First-principles data

ZrGe3O8 (Cmmm, orthorhombic)
functional: r2SCAN+rVV10
bulk modulus: 242 GPa

Sr2Si (distrontium silicide) (Fm-3m, cubic), constrained to the Ca2Si lattice
functional: BLYP+D3(BJ)
bulk modulus: 64 GPa

InFe3O6 (R3)
functional: SevenNet-l3i5 (machine-learned potential)
bulk modulus: 175 GPa

In6ZnGeN8 (P3m1, trigonal)
functional: GFN1-xTB (tight binding)
bulk modulus: 74 GPa

TiPt6Si2 (P-62m, hexagonal)
functional: PET-OMAD-S (machine-learned potential)
bulk modulus: 216 GPa

fcc cobalt
functional: SevenNet-l3i5 (machine-learned potential)
bulk modulus: 100 GPa
experiment: bulk modulus 182 GPa (300 K)

Si (silicon) (C2/m, monoclinic)
functional: DFT (PBE)
bulk modulus: 81 GPa
experiment: Si (Fd-3m): bulk modulus 100 GPa (single crystal, 298 K, from single-crystal elastic constants)

MgGeN2 (magnesium germanium nitride) (P3m1, trigonal)
functional: PBE+D3(BJ)
bulk modulus: 123 GPa

AsBiO4 (Cmcm, orthorhombic)
functional: DFT (PBE)
bulk modulus: 50 GPa

Si6GeSn5 (P3m1, trigonal)
functional: DFT (PBEsol)
bulk modulus: 59 GPa

Ti3NbN4 (Cmmm)
functional: DFT (PBEsol)
bulk modulus: 309 GPa

CuInCs2O2 (C2/m, monoclinic), constrained to the Cs2AgCuO2 lattice
functional: MACE-MPA-0 (machine-learned potential)
bulk modulus: 22 GPa

AlGa5As6 (Cm, monoclinic)
functional: PET-OMat-S (machine-learned potential)
bulk modulus: 60 GPa

Rh (Fm-3m)
functional: MACE-MPA-0 (machine-learned potential)
bulk modulus: 298 GPa
experiment: bulk modulus 270.4 GPa (300 K)

Co2PtSi6 (Immm, orthorhombic)
functional: PET-OMat-S (machine-learned potential)
bulk modulus: 167 GPa

In4TeSeS2 (P3m1)
functional: rVV10
bulk modulus: 29 GPa